First-principles data

Calculations on monoclinic gallium telluride with r2SCANh (remark: without LO-TO splitting) yield a highest zone-center phonon of 287 cm-1. Measurements on it find a highest zone-centre phonon of 280 cm⁻¹ (monoclinic layered, 300 K, Raman spectroscopy).